SevenNet-l3i5 (machine-learned potential) run on LiSbTi2S6 (space group R3) finished: energy of formation = -1.00 eV/atom
PBE run on CdZnS2 (space group P-4m2), -1.5% uniaxial strain along [100] finished: lattice constant c = 5.801 Å, density = 4.396 g/cm³, mean distance to the nearest neighbour = 2.416 Å, shortest distance from Zn to its first shell of neighbours = 2.370 Å, longest distance from Zn to its first shell of neighbours = 2.378 Å, mean transverse strain = 0.466 %
PBE run on NiAgIn4 (space group I422), (001)-plane biaxial strain: +0.5% finished: density of states within about 0.2 eV of the Fermi level = 0.499 states/eV per atom, energy relative to the unstrained cell = 0.312 meV/atom, mean in-plane stress, positive in tension = 0.510 GPa
r2SCAN run on Cs2VMo3O12 (space group C2) finished: net moment = 0.06 μB/atom
PBEsol run on Li2Ag (space group P6/mmm) finished: volume = 15.6 Å³/atom
PET-MAD-S 1.6 (machine-learned potential) run on HfP2S6 (space group Fdd2), -1% biaxial strain in the (001) plane finished: volume = 27.1 Å³/atom
rev-vdW-DF2 run on LiAg3Pd2H4 (space group Amm2), +2% uniaxial strain along [100] finished: density of states within about 0.2 eV of the Fermi level = 0.128 states/eV per atom
r2SCAN run on Nb2MoO6 (space group P42/mnm), uniaxially strained by -2.25% along [001] finished: density of states within about 0.4 eV of the Fermi level = 0.348 states/eV per atom, energy relative to the unstrained cell = 5.681 meV/atom, uniaxial stress, positive in tension = -7.219 GPa
PBEsol run on Ta3V7C6 (space group P-62m) finished: density of states within about 0.4 eV of the Fermi level = 0.571 states/eV per atom
GW (G0W0@PBEsol) run on marcasite FeS2 (space group Pnnm), -1.5% biaxial strain in the (001) plane (remark: doubtful: the step to a band edge, which was taken from another method's bands, may not hold here) finished: calculated band gap = 0.68 eV
r2SCAN+D3(BJ) run on ordered AlP0.2As0.8 (space group R3m) (remark: doubtful: it includes the strain energy of another functional's geometry) finished: energy of formation = -0.62 eV/atom
PBEsol run on W6C5 (space group C2/m) finished: volume = 10.8 Å³/atom
PBE+D3(BJ) run on In3GaTe2Se2 (space group P3m1), -0.8% uniaxial strain along [11-20] finished: volume = 31.0 Å³/atom
EAM (force field) run on CoAgCu2 (space group C2/m) (remark: without LO-TO splitting) finished: top optical phonon = 249 cm-1
PBE run on CrFe2Al3 (space group R32) finished: energy of formation = -0.13 eV/atom
MACE-MPA-0 (machine-learned potential) run on α-quartz SiO2 (space group P3221) finished: energy relative to the Pccn structure = -7.84 meV/atom
BLYP run on ScPb2NbO6 (space group Amm2), (001)-plane biaxial strain: -1.5% finished: calculated smallest direct gap = 2.883 eV; vs lab value: unstrained ScPb2NbO6 (alloy, Pm-3m): band gap 3.2 eV (optical absorption edge)
HSEsol run on Ge2Sc2Te5 (space group P-3m1), (0001) biaxial strain, ε_∥ = +2.4%, ε_⊥ = 0 finished: calculated smallest direct gap = 1.189 eV
GFN1-xTB (tight binding) run on ordered W0.5Mo0.5Se2, nanosheet, -0.5% in-plane biaxial strain finished: calculated smallest direct gap = 1.705 eV
PBE+D3(BJ) run on matlockite-type BaFCl, (001)-plane biaxial strain: +1.6% finished: volume = 23.8 Å³/atom; vs lab value: unstrained BaFCl (P4/nmm): volume 23.56 Å³/atom (diffraction)
GFN1-xTB (tight binding) run on In3Ga2N4As (space group Imm2) finished: lowest optical phonon at the zone centre (negative if imaginary) = 18.76 cm⁻¹
PET-MAD-S 1.6 (machine-learned potential) run on BaAu2 (space group P6/mmm) finished: volume = 28.2 Å³/atom; vs lab value: volume 27.44 Å³/atom (diffraction)
PET-OMat-S (machine-learned potential) run on ordered Ta0.5Nb0.5Co2 (space group F-43m) finished: energy of formation = -0.19 eV/atom
PBE+D3(BJ) run on t-Se, (0001)-plane biaxial strain: -1.2% (remark: without LO-TO splitting) finished: top optical phonon = 201 cm-1; vs lab value: unstrained Se (trigonal, P3121): highest zone-centre phonon 237 cm⁻¹ (A1 Raman)